{"compound": "Ga3Pr3Ge2O10S3", "space_group": "No. 190", "method": "r²SCAN+rVV10", "lattice parameter along the a axis [Å]": 10.055, "lattice parameter c [Å]": 7.390}
{"compound": "zeta-Fe2N-type vanadium hemicarbide", "method": "DFT-PBEsol", "lattice parameter along the a axis [Å]": 4.506, "unit cell dimension b [Å]": 5.674, "lattice parameter c [Å]": 4.981, "experiment": "a = 4.567, b = 5.744, c = 5.026 Å (diffraction, on the paper's own axes)"}
{"compound": "Mn2BaSb2", "space_group": "No. 139", "method": "r²SCANh", "lattice parameter along the a axis [Å]": 4.452, "lattice parameter c [Å]": 14.504, "experiment": "a = 4.39, c = 14.28 Å (single crystal, 6 K, single-crystal neutron diffraction)"}
{"compound": "aragonite (calcium carbonate)", "method": "r²SCANh", "lattice parameter along the a axis [Å]": 5.689, "unit cell dimension b [Å]": 4.946, "lattice parameter c [Å]": 7.935, "experiment": "a = 7.15, b = 8.48, c = 4.13 Å (diffraction, on the paper's own axes)"}
{"compound": "pyrite-type osmium ditelluride", "method": "revTPSS", "lattice parameter along the a axis [Å]": 6.394, "experiment": "a = 6.369 Å (pyrite)"}
{"compound": "Nowotny–Juza lithium zinc phosphide", "method": "HSE06+D3", "lattice parameter along the a axis [Å]": 5.617, "experiment": "a = 5.751 Å (powder, X-ray diffraction)"}
{"compound": "Mg3Sb2", "space_group": "P-3m1", "method": "LAK", "lattice parameter along the a axis [Å]": 4.611, "lattice parameter c [Å]": 7.305, "experiment": "a = 4.55, c = 7.22 Å (powder X-ray diffraction)"}
{"compound": "platinum(IV) selenide", "space_group": "No. 164", "method": "BLYP", "remark": "it relaxed far from the starting structure", "lattice parameter along the a axis [Å]": 3.820, "lattice parameter c [Å]": 10.914, "experiment": "a = 3.73, c = 5.07 Å (CdI2 type, X-ray diffraction)"}